Computed values

HSE predicts that UY₂O₆ (space group Immm, no. 71) has a calculated smallest direct band-gap energy Eg,dir of 3.21 eV.
r2SCAN+rVV10 gives Lu2NCl2 (space group P-3m1) a net magnetic moment μ of 0.0 Bohr magnetons per atom.
r2SCAN+rVV10 gives BaAl2TeI6 (space group P1) a volumetric mass density of 3.84 g/cm^3 and a cohesive energy Ec of 3.15 eV per atom.
r2SCAN+U predicts that PtNiBa₂O₆ (space group P3̄m1, no. 164) has an E_form of -1.8 eV per atom.
r2SCAN+rVV10 predicts that Ga₂Ti (space group I4₁/amd, no. 141) has a net magnetic moment μ of 0.0 Bohr magnetons per atom.
r²SCAN predicts that kesterite SnZnCu₂S₄ has an ε_elec from r2SCAN of 9.30. Measurements on it find an electronic permittivity of 7 (room-temperature ellipsometry).
r²SCAN gives PaO (space group Fm-3m) an average volume per atom of 15 Å^3/atom. Experiment gives it a volume of 14.91 Å³/atom (diffraction).
r²SCAN predicts that LiNbPtZn (space group F-43m) has an average volume per atom of 15 Å^3/atom.
HSE predicts that BiOBr₂ (space group C2/m, no. 12) has a calculated smallest direct band-gap energy Eg,dir of 2.49 eV.
HSE predicts that Sn₂ZrO₆ (space group Cmmm, no. 65) has a calculated smallest direct band-gap energy Eg,dir of 3.32 eV.
r²SCAN predicts that ordered MnSe₀.₅S₀.₅ (space group Pmmn, no. 59) has a volumetric mass density of 5.00 g/cm^3, a formation energy ΔEcp relative to the most competing phases of 30 meV atom⁻¹ and a cohesive energy Ec of 3.99 eV per atom.
r²SCAN gives SnSc₂C (space group P6₃/mmc, no. 194) an E_form of -0.8 eV per atom.